Computed values

DFT (PBEsol) predicts that trigonal CoNiPd (P3m1) has a second-order elastic constant C$_{12}$ of 154.8 GPa, a second-order elastic constant C$_{13}$ of 127.9 GPa, a second-order elastic constant C$_{33}$ of 386.6 GPa, a second-order elastic constant C$_{44}$ of 82.85 GPa, a largest local spin magnetic moment μ$_{spin}$ of 1.805 μ_B and a Poisson's ratio (Voigt–Reuss–Hill average) of 0.308.
PBE+D3(BJ) predicts that a sheet of orthorhombic ClHfN (Pmmn) (1 layer) has an effective mass of electrons of 0.36 m0.
DFT (PBEsol) predicts that cubic FeIr$_3$(111) (Pm$\bar{3}$m) (6.5 Å film) (remark: doubtful) has an average DOS within approximately ±0.2 eV of the Fermi level of 1.538 states/eV per atom.
PBE0@PBE predicts that tetragonal O$_2$Si(110) (I$\bar{4}$) (6.3 Å film) has a CBM depth below vacuum of 3.90 eV. In experiments on O2Si (amorphous), the electron affinity is 0.9 eV (300 K, approximate).
DFT-LDA predicts that S-site Cl (site 7 of 7) in trigonal Mo$_2$S$_7$SeTa$_2$ (P3m1) (1 in 21) (remark: doubtful) has an average DOS within approximately ±0.4 eV of the Fermi level of 0.305 states/eV per atom.
PBE+D3(BJ) gives tetragonal S$_2$Si(110) (5.7 Å film) (remark: doubtful: it includes the strain energy of another functional's geometry) a surface energy σ of 0.80 J/m².
PBE+D3(BJ) gives a sheet of monoclinic Bi$_3$SbTe$_6$ (Cm) (1 layer) a cleaving energy of 0.45 J/m².
MACE-MPA-0 (machine-learned potential) predicts that trigonal Mg$_2$O$_3$Zn(10$\bar{1}$0) (P$\bar{3}$m1) (7.8 Å film) has a surface energy σ of 2.30 J/m².
DFT (PBEsol) predicts that Co-site Fe (site 3 of 3) in orthorhombic B$_2$Co$_3$Ni (Cmmm) (1 in 18) has an average DOS within approximately ±0.4 eV of the Fermi level of 0.946 states/eV per atom, a spin polarization near E$_F$ of -40.10 %, a net spin magnetic moment per cell of 17.37 μ_B and a largest local spin magnetic moment μ$_{spin}$ of 1.898 μ_B.
DFT (PBE) gives Hf-site Sc in rhombohedral HfLi$_2$O$_6$W (R3) (1 in 4) a cell length a of 5.205 angstrom, a c-axis lattice parameter of 13.99 angstrom, a mean distance between the dopant and its 6 nearest neighbours of 2.116 angstrom and a relative variation of the volume per atom of 0.302 %.
DFT (PBE) predicts that rhombohedral Ni$_3$O$_6$Te (R3) has a largest local spin magnetic moment μ$_{spin}$ of 1.511 μ_B. Measurements on it find an ordered moment of 1.93 μB (for Ni, 1.5 K, neutron powder diffraction).
DFT (PBE) predicts that Ni-site Pt (16-fold site) in C15b HfNi$_5$ (1 in 20) (remark: doubtful) has an average DOS within approximately ±0.4 eV of the Fermi level of 1.062 states/eV per atom.
DFT (PBE) gives a sheet of HfS$_2$Se$_2$Zr an orientationally averaged effective hole mass (harmonic average) of 0.193 m0.
optB88-vdW gives a sheet of monoclinic FePTe$_3$ (C2/m) (1 layer) (remark: doubtful: the average over energy may be far from the value at the Fermi level itself, and can even change the other way) an average DOS within approximately ±0.2 eV of the Fermi level of 0.559 states/eV per atom.
DFT (r2SCAN) predicts that vanadium-site Mo in tetragonal F$_6$VZr (I4/mmm) (1 in 4) has a net spin magnetic moment per cell of 1 μ_B and a largest local spin magnetic moment μ$_{spin}$ of 2.182 μ_B.
MACE-MPA-0 (machine-learned potential) gives Bi3Se4 (R-3m) (remark: doubtful: it includes the strain energy of another functional's geometry) a ΔE$_f$ of -0.34 eV per atom. Experiment gives it a formation enthalpy of -204.5 kJ/mol (powder, 298 K, EMF of concentration cells).
DFT (PBE) gives rhombohedral ordered AlP$_{0.5}$Sb$_{0.5}$(11$\bar{2}$0) (R3m) (16.6 Å film) an IP of 4.74 eV.
PET-OMat-S (machine-learned potential) gives orthorhombic InNi$_2$Sb (Pmn2$_1$) a shear modulus (VRH average) of 29.06 GPa and an E$_{VRH}$ of 78.52 GPa.
DFT-LDA predicts that CuPt-ordered In$_{0.5}$Ga$_{0.5}$Sb(11$\bar{2}$0) (8.9 Å film) has a surface energy σ of 0.54 J/m².
DFT (PBE) predicts that trigonal GeNi$_2$Ru$_2$Si(11$\bar{2}$0) (P3m1) (4.1 Å film) has a surface energy σ of 1.64 J/m².
PBE+D3(BJ) gives orthorhombic MoS$_8$Ta$_2$W (Pmm2) a cell length a of 3.233 angstrom, a b-axis lattice constant of 11.96 angstrom and a c-axis lattice parameter of 5.608 angstrom.
SevenNet-0 (machine-learned potential) gives orthorhombic Ba$_2$HfO$_5$SZr (Imma) a transverse wave speed c$_T$ in a polycrystalline solid of 3.351 km/s and a θ$_D$^el of 434.3 K.
MACE-MPA-0 (machine-learned potential) gives a neutral Ta antisite on the Cu site in orthorhombic AlCuTa$_2$ (Pmmm) (32-atom cell, from the pure elements) a formation energy of 0.40 eV.
DFT (r2SCAN) gives hexagonal Co$_2$Li (P6$_3$/mmc) an average DOS within approximately ±0.4 eV of the Fermi level of 0.671 states/eV per atom, a spin polarization near E$_F$ of -64.04 % and a largest local spin magnetic moment μ$_{spin}$ of 1.942 μ_B.
DFT-LDA gives a (0001) film of Al$_2$O$_3$ (about 13 Å thick, with Sc for the outermost Al) an IP of 3.21 eV.
PBEsol+D3 predicts that the (100) surface of Mg2SnO4 (Pbam) (7.8 Å film) has a CBM depth below vacuum of 4.79 eV.
DFT (PBEsol) gives a neutral Al-on-Cu antisite in AuCuAl4 (I422) (24-atom cell) an average DOS within approximately ±0.4 eV of the Fermi level of 0.295 states/eV per atom.
PBE+D3(BJ) gives diamond-cubic Ge(001) (Fd$\bar{3}$m) (7.1 Å film, hydrogen-capped) a CBM depth below vacuum of 3.45 eV.
EAM (force field) gives rhombohedral Ag$_2$AlCu$_2$ (R3m) a K$_0$ of 110 GPa.
r²SCAN+rVV10 predicts that orthorhombic GeSiW(001) (Cmcm) (11.6 Å film) (remark: doubtful: it includes the strain energy of another functional's geometry) has a surface energy σ of 2.39 J/m².
DFT (PBE) gives Ti-site Mn (next to 3 S and 3 Se) in hexagonal S$_2$SeTi$_3$ (P$\bar{6}$m2) (1 in 12) an average DOS within approximately ±0.4 eV of the Fermi level of 0.438 states/eV per atom, a spin polarization near E$_F$ of 13.21 %, a net spin magnetic moment per cell of 2.933 μ_B and a largest local spin magnetic moment μ$_{spin}$ of 3.366 μ_B.
non-SCC DFTB+LJ (tight binding) predicts that the (11-20) surface of w-BN (P63mc) (6.4 Å film) has a calculated band gap E$_g$ of 4.47 eV. As measured, bulk BN (h-BN, P63/mmc) has a band gap of 5.9 eV (approximate).